{"compound": "LuYF₆", "space_group": "No. 174", "method": "an estimate of Ce³⁺'s light (PBEsol ΔSCF and a learned potential's force constants, scaled to measurement)", "estimated Ce³⁺ 5d–4f photoluminescence (PL) energy [eV]": 5.02}
{"compound": "zinc blende BePo", "method": "HSE", "calculated band gap [eV]": 2.21}
{"compound": "ZrOI₂", "space_group": "No. 160", "method": "r2SCAN+rVV10", "magnetic moment [μB per atom]": 0.00}
{"compound": "La7Sn3C2", "space_group": "I4/mmm", "system": "(001) surface", "method": "RPBE", "remark": "on (001), nearest to La and Sn", "RPBE activation energy for N₂ dissociation from the gas phase [eV]": 1.36, "N₂ dissociation TS energy (RPBE) [eV]": 1.36}
{"compound": "Pb₂BiTe₄", "space_group": "No. 166", "method": "r²SCAN", "average volume per atom [Å3/atom]": 35.6}
{"compound": "In₂PAs on −0.4%-strained AlGa₃Sb₄ (anion first)", "method": "r2SCAN", "remark": "positive if it keeps its carrier in the second material", "valence band offset (VBO) [eV]": 0.474, "offset between the conduction band minima [eV]": -0.655}
{"compound": "silicon–germanium containing 15% germanium and 10^18.4 boron atoms/cm³, annealed at 900 °C following growth at 900 °C in a hydrogen ambient of 10^−4 bar", "method": "HSE (25% exact exchange in Si, 33% in Ge) defect energies in mass action", "remark": "an upper limit", "common logarithm of the compensating charge per cubic centimetre": 12}
{"compound": "KPb₃F₇", "space_group": "No. 160", "method": "r²SCAN", "mass density [g cm⁻³]": 6.36, "energy relative to competing phases [meV atom⁻¹]": 35, "energy of cohesion [eV/atom]": 3.99}
{"compound": "KZn3AlS5", "space_group": "Pmn21", "system": "no spin", "method": "r2SCAN+rVV10", "mass density [g cm⁻³]": 3.30, "energy of cohesion [eV/atom]": 3.64}
{"compound": "ScMg₂", "space_group": "No. 139", "method": "r²SCAN", "mass density [g cm⁻³]": 2.26, "energy of cohesion [eV/atom]": 2.51, "DOS at the Fermi level [per eV per atom]": 0.694}
{"compound": "threefold vacancy beside Ti and Nb in ZrO2 at Δμ(O) = −4 eV", "method": "HSE", "thermal depth of the first trapped electron [eV]": 2.41, "relaxation energy of the first added electron [eV]": 0.914, "optical trap depth of the first electron [eV]": 3.33, "effective correlation energy U [eV]": 0.391, "binding energy E_bind [eV]": 0.105}
{"compound": "α-rhombohedral B", "experiment": "volume 7.32 Å³/atom (diffraction)", "method": "r²SCAN", "average volume per atom [Å3/atom]": 7.2}